First-principles data

(110) K2Pt surface (Fm-3m), 10.6 Å film | HSE | theoretical smallest direct gap: 2.043 eV
PtSe6SnTi (P312) | HISS+SOC | theoretical smallest direct gap: 1.324 eV | hole mass (harmonic mean over directions): 0.411 m_e
(010) CdN2Si surface (Pna21), 16.7 Å film | HSE | theoretical smallest direct gap: 3.010 eV
(100) Ga3NP2 surface (I-4m2), 3.6 Å film | HSE | theoretical smallest direct gap: 2.025 eV
Zn5S2SeTe2 (I-4m2), (100) surface, 8.1 Å film | HSE | theoretical smallest direct gap: 2.321 eV
NbCoCuIn (F-43m) | HISS+SOC | theoretical smallest direct gap: 1.094 eV
TeO2 (Fdd2), (100) surface, 9.7 Å film | r2SCAN+rVV10 | theoretical smallest direct gap: 3.139 eV [observed: bulk TeO2 (alpha-TeO2 (paratellurite), P41212): smallest direct gap 3.79 eV (powder, diffuse reflectance spectroscopy)]
(11-20) KSbZn surface (P-6m2), 6.7 Å film | HSE | theoretical smallest direct gap: 1.284 eV
Ba2HgO2Br2 (C2/m), (010) surface, 4.2 Å film | HISS+SOC | theoretical smallest direct gap: 5.507 eV
yttrium(III) telluride (Fddd) | HISS | theoretical smallest direct gap: 1.562 eV
GaIn5S3Se3 (Cm) | optPBE-vdW | theoretical smallest direct gap: 0.701 eV
Be2HgZnS4 (Cm), (010) surface, 5.5 Å film | HSEsol | theoretical smallest direct gap: 3.114 eV
(100) Cu2HfS3 surface (P21/m), 6.0 Å film | HSE12s+SOC | theoretical smallest direct gap: 1.833 eV
OTeZr (P4/nmm), isolated sheet, 1 layer | HSE06+D3 | theoretical smallest direct gap: 1.679 eV | hole mass (harmonic mean over directions): 0.300 m_e
LiZrRhSn (F-43m) | r²SCAN | theoretical smallest direct gap: 2.039 eV
(010) dithallium tritelluride surface (C2/c), 9.7 Å film | GGA-PBEsol | theoretical smallest direct gap: 0.616 eV [observed: bulk Tl2Te3 (C2/c): band gap 0.7 eV]
(11-20) La2LiO6Ta surface (R-3), 11.3 Å film | mBEEF (remark: doubtful: the cells may differ in a second way, such as a distortion that only some of them made, so their differences needn't come from the stated change) | theoretical smallest direct gap: 4.415 eV
ZnMoO4 (P2/c) | revTPSS | theoretical smallest direct gap: 2.450 eV [observed: optical gap 3.17 eV (at an unstated temperature, by optical absorption, on a powder of microcrystals)]
(11-20) ordered Mg0.25Cd0.75S0.25Te0.75 surface (R3m), 11.2 Å film | HISS | theoretical smallest direct gap: 2.576 eV
(10-10) Cd2MgS6Zn3 surface (P31m), 17.6 Å film | GGA-PBEsol | theoretical smallest direct gap: 2.079 eV
GaIn2P2Sb (Imm2) | HSE | theoretical smallest direct gap: 1.040 eV
(11-20) Al3As5BIn surface (R3m), 3.9 Å film | LDA | theoretical smallest direct gap: 1.599 eV
F7RbTl2 (Cmmm) | GGA-PBEsol | theoretical smallest direct gap: 1.997 eV
(110) double perovskite Ba2CaO6Te surface, 5.9 Å film | HISS+SOC | theoretical smallest direct gap: 4.225 eV
(110) BaN4WZr surface (P21/m), 8.0 Å film | HSE12s (remark: doubtful: the cells may differ in a second way, such as a distortion that only some of them made, so their differences needn't come from the stated change) | theoretical smallest direct gap: 2.868 eV
RbGeSbBr6 (P312), (11-20) surface, 7.2 Å film | r²SCAN | theoretical smallest direct gap: 2.882 eV
(100) ordered GaAs0.5Sb0.5 surface (P21), 7.6 Å film | HSE | theoretical smallest direct gap: 0.606 eV [observed: bulk GaAs0.5Sb0.5 (alloy, F-43m): band gap 0.81 eV]
BiBr6Rh (C2), isolated sheet, 2 layers | HSE06+D3 | theoretical smallest direct gap: 2.731 eV
Mg6S5Se (C2/m) | HSE | theoretical smallest direct gap: 3.630 eV
CaZnSn (F-43m), (110) surface, 9.3 Å film | HSE | theoretical smallest direct gap: 0.517 eV
(11-20) ordered In0.6Ga0.4P0.2Sb0.8 surface (R3m), 8.8 Å film | r²SCAN | theoretical smallest direct gap: 1.037 eV
KS2Sc (R-3m) | HSE | theoretical smallest direct gap: 3.713 eV